According to HSE06, orthorhombic Li₃FeN₂ (lithium iron nitride) (Ibam) has a volume of 9 Å³ per atom.
According to r²SCAN+rVV10, AlO(OH) (R3m) (no spin) has a volume of 8 Å³ per atom. In the lab, AlO(OH) (Pnma) shows a volume of 7.37 Å³/atom (diffraction).
According to r2SCAN, orthorhombic IrGa₃ (Pnma) has a volume of 16 Å³ per atom.
At the r²SCANh level, monoclinic HfO2 (P21/c) shows a volume of 11 Å³ per atom. In experiments on it, the volume is 11.53 Å³/atom (diffraction).
At the r2SCAN level, monoclinic CoFeSe₄ (P2/m) shows a volume of 17 Å³ per atom.
According to r²SCAN+U, monoclinic CoMnF₆ (P2/c) has a volume of 12 Å³ per atom.
At the r2SCAN level, orthorhombic RhPSe (Pca2₁) (no spin) shows a volume of 17 Å³ per atom.
At the PBE level, tetragonal KBiF₄ (I4₁/amd) shows a volume of 17 Å³ per atom.
At the HSEsol level, orthorhombic K₂AgAs (Cmcm) shows a volume of 29 Å³ per atom. When K2AgAs (C2221) is measured, the volume is 29.86 Å³/atom (diffraction).
At the PBE level, GdScSi2 (Pmmn) shows a volume of 20 Å³ per atom.
At the r²SCAN+D4 level, LiAlAsCl7 (P63mc) shows a volume of 27 Å³ per atom.
At the r²SCAN+rVV10 level, orthorhombic Co₃CrO₄(OH)₄ (P2₁2₁2₁) shows a volume of 7 Å³ per atom.